Computed values

tetragonal WReO6 in P4/mmm, no. 123, neutral Re vacancy (V_Re), 32-atom cell by PBE (remark: doubtful) -> N(E) within ~0.4 eV of EF 0.447 states/eV per atom
monoclinic Ti6CP5 in P2/m, no. 10, substitutional O on the P site (O_P) (site 2 of 3), 10% O by LDA -> N(E) within ~0.4 eV of EF 0.571 states/eV per atom
monoclinic Pt3PdGeSi3 in Pm, no. 6, substitutional Al on the Si site (Al_Si) (next to 2 Pd, 4 Pt and 2 Si), 16.7% Al by PBEsol -> N(E) within ~0.4 eV of EF 0.250 states/eV per atom
trigonal NbWSe2Te2 in P3m1, no. 156, substitutional vanadium on the W site, 1 in 4 by optB88-vdW (remark: doubtful) -> N(E) within ~0.4 eV of EF 0.583 states/eV per atom
rutile vanadium(IV) oxide by PBE -> N(E) within ~0.4 eV of EF 0.545 states/eV per atom, spin polarization P close to the Fermi level 85.41 %, largest single-site spin moment (m_max) 1.051 Bohr magnetons
rhombohedral Pb2CGe in R3m, no. 160, substitutional B on the C site (B_C), 1 in 7 by PBE -> N(E) within ~0.4 eV of EF 0.281 states/eV per atom
trigonal TiMoS2Te2 in P3m1, no. 156 by rev-vdW-DF2 -> N(E) within ~0.4 eV of EF 0.441 states/eV per atom
monoclinic HfTiZrNbO8 in P2, no. 3 by LDA -> N(E) within ~0.4 eV of EF 0.336 states/eV per atom, spin polarization P close to the Fermi level 28.11 %, largest single-site spin moment (m_max) 0.261 Bohr magnetons, ΔE_mix vs. C222 Hf2ZrNbO8 and C222 Ti2ZrNbO8 2.394 meV per atom
tetragonal lithium nickelate in I41/amd, no. 141, substitutional Mg on the Li site (Mg_Li), 1 in 8 by PBE -> N(E) within ~0.4 eV of EF 0.373 states/eV per atom
monoclinic ordered Ta0.5Nb0.5Si2 in P2, no. 3 by PBEsol -> N(E) within ~0.4 eV of EF 0.313 states/eV per atom
tetragonal iron hemiboride in I4/mcm, no. 140 by PBEsol -> N(E) within ~0.4 eV of EF 0.867 states/eV per atom, spin polarization P close to the Fermi level -6.24 %, largest single-site spin moment (m_max) 1.651 Bohr magnetons [expt.: ordered moment 1.9 μB (tetragonal CuAl2-type, for Fe)]
KRbWCl6 in F-43m by LDA -> N(E) within ~0.4 eV of EF 0.720 states/eV per atom